Simulation summary

Task: estimate the SevenNet-0 (machine-learned potential) result for cubic Sc6SiGeC2 (Fm-3m, No. 225) ((001) biaxial strain, ε = -0.8%).
Answer: total energy per atom referenced to zero strain 1.431 meV atom⁻¹ and average in-plane stress (tensile positive) -1.714 GPa

Q: What does AM05 give for cubic BiPb4Au4Sb3 (P-43m, No. 215)?
A: The V/N is 26.9 Å³/atom.

Q: What does HSE06+D3(BJ) give for triclinic Y2Cl2I3Br (P1, No. 1)?
A: The V/N is 36.4 Å³/atom.

Task: estimate the DFT-PBEsol result for trigonal PtZrVS6 (P3m1, No. 156).
Answer: net spin moment 0.12 μB per atom

Q: What does DFT (LDA) give for tetragonal RuTa3 (P4/mmm, No. 123)?
A: The computed energy band gap is 0.00 eV.

Task: estimate the r²SCAN+D3(BJ) result for monoclinic Bi4Se4I3Cl (Cm, No. 8).
Answer: V/N 33.9 Å³/atom

Q: What does DFT-PBEsol give for orthorhombic TaAgCs2Se4 (Fddd, No. 70)?
A: The unit-cell parameter a is 6.034 Å, the b-axis lattice constant is 14.45 Å, the c lattice constant is 25.06 Å, the ρ is 5.291 g/cm³, the mean NN distance is 2.737 Å and the shortest bond length from Ag to its first coordination sphere is 2.613 Å.

Q: What does N12 give for trigonal BaAl2SiSn (P3m1, No. 156)?
A: The V/N is 25.6 Å³/atom.

Task: estimate the BKS (force field) result for stishovite (SiO2) (P4_2/mnm, No. 136) (uniaxially strained by -3% along [100], zero transverse strain).
Answer: total energy per atom referenced to zero strain 14.64 meV atom⁻¹ and axial stress under uniaxial loading (tensile positive) -21.00 GPa

Task: estimate the DFT-r2SCAN result for orthorhombic AlGaP2 (Pmn2_1, No. 31).
Answer: lowest zone-center optical phonon frequency (negative if imaginary) 89.32 1/cm, lattice thermal conductivity at 300 K, averaged over x, y and z 47.21 W m-1 K-1 and κl,avg (300 K, no isotope scattering) 48.31 W m-1 K-1

Task: estimate the DFT-PBEsol result for monoclinic Sr4Ba2Se3Te3 (C2/m, No. 12).
Answer: harmonic mean of the directional hole effective masses 0.397 mₑ, modulus of rigidity (Hill average) 22.88 GPa, Young's modulus (Voigt–Reuss–Hill average) 57.26 GPa, maximum phonon frequency at Γ (simulation cell) 144.4 1/cm, ΔE_mix vs. R-3m Ba2SeTe and R-3m Sr2SeTe 11.65 meV atom⁻¹ and ν_VRH 0.251

Q: What does SevenNet-l3i5 (machine-learned potential) give for monoclinic SnSe2O6 (P2_1/c, No. 14) ((100) biaxial strain, ε = -2.4%)?
A: The total energy per atom referenced to zero strain is 2.482 meV atom⁻¹ and the average in-plane stress (tensile positive) is -1.042 GPa.

Task: estimate the DFT-PBEsol result for orthorhombic MnCu2GeS2Te2 (Fmm2, No. 42).
Answer: net spin moment 0.57 μB per atom

Q: What does PET-OMAD-S (machine-learned potential) give for tetragonal Al4InN5 (I-4, No. 82) (remark: without LO-TO splitting)?
A: The top zone-centre optical mode is 695 1/cm.

Q: What does DFT-r2SCAN give for trigonal Al2Cr7 (P-3m1, No. 164)?
A: The DOS near EF (about ±0.2 eV) is 0.700 states/eV per atom, the modulus of rigidity (Hill average) is 108.4 GPa, the Young's modulus (Voigt–Reuss–Hill average) is 280.3 GPa, the second-order elastic constant C11 is 379.6 GPa, the second-order elastic constant C12 is 175.3 GPa and the second-order elastic constant C13 is 123.6 GPa.

Q: What does HSE03 give for tetragonal Li2SrTe2 (I4/mmm, No. 139)?
A: The computed energy band gap is 2.25 eV.

Task: estimate the DFT-HSE06 result for Ga2SbS4 (I4/m) (+2.4% biaxial strain in the (001) plane, other dimensions held) (remark: without LO-TO splitting).
Answer: top zone-centre optical mode 394 1/cm

Q: What does DFT-r2SCAN give for cubic CuAg7 (Fm-3m, No. 225)?
A: The bulk resistivity at room temperature is 2.4 μΩ-cm.

Task: estimate the DFT-r2SCAN result for Ac4N2S3 (C2/m).
Answer: shear sound speed (polycrystalline) 2.051 km s⁻¹ and ΘD (elastic) 223.5 K

Q: What does PET-OMat-S (machine-learned potential) give for FeSi-type MnSi ((001) biaxial strain, ε = +2.25%)?
A: The total energy per atom referenced to zero strain is 12.32 meV atom⁻¹ and the average in-plane stress (tensile positive) is 7.296 GPa.

Task: estimate the DFT-HSE06 result for trigonal Ag2RbFrTe2 (P-3m1, No. 164) (at 4.5 GPa).
Answer: computed energy band gap 1.56 eV

Q: What does rVV10 give for β-V2O5 ((001) biaxial strain, ε = -2.4%)?
A: The total energy per atom referenced to zero strain is 10.11 meV atom⁻¹ and the average in-plane stress (tensile positive) is -5.755 GPa.

Task: estimate the DFT-HSE06 result for K3HF2 (P-3m1).
Answer: computed energy band gap 4.67 eV

Q: What does MACE-MPA-0 (machine-learned potential) give for trigonal Zn2Co2Ge (P-3m1, No. 164) (uniaxial strain ∥ [11-20]: -0.8%)?
A: The V/N is 13.8 Å³/atom.

Q: What does DFT-r2SCAN give for tetragonal WTa4 (I4/m, No. 87)?
A: The lowest zone-center optical phonon frequency (negative if imaginary) is 119.1 1/cm.

Task: estimate the MS0 result for NaCl-type ZrS.
Answer: V/N 17.8 Å³/atom
Measurements on ZrS (P4/nmm) find a volume of 19.88 Å³/atom (diffraction).

Task: estimate the DFT (LDA) result for GaTaO4 (Cmmm) (+3% uniaxial strain along [010], other dimensions held).
Answer: total energy per atom referenced to zero strain 8.252 meV atom⁻¹ and axial stress under uniaxial loading (tensile positive) 7.699 GPa

Q: What does DFT-r2SCAN give for monoclinic GaTl3P4 (Pm, No. 6)?
A: The ρ is 6.550 g/cm³, the mean NN distance is 2.490 Å, the unit-cell parameter a is 6.843 Å, the b-axis lattice constant is 4.143 Å, the c lattice constant is 7.214 Å and the β angle of the conventional unit cell is 90.01 deg.

Task: estimate the SevenNet-l3i5 (machine-learned potential) result for rhombohedral V2WC2 (R-3m, No. 166).
Answer: bulk modulus K 200 GPa

Q: What does PET-OMAD-S (machine-learned potential) give for tetragonal AlGa2N3 (I-4m2, No. 119) (uniaxial strain ∥ [110]: -0.8%)?
A: The total energy per atom referenced to zero strain is 0.348 meV atom⁻¹ and the axial stress under uniaxial loading (tensile positive) is -1.286 GPa.

Q: What does DFT-PBEsol give for orthorhombic CdPb2SSe2 (Imm2, No. 44)?
A: The V/N is 25.4 Å³/atom.

Task: estimate the TM result for tetragonal Pd2Zr3Ti (P4mm, No. 99).
Answer: DOS near EF (about ±0.4 eV) 0.776 states/eV per atom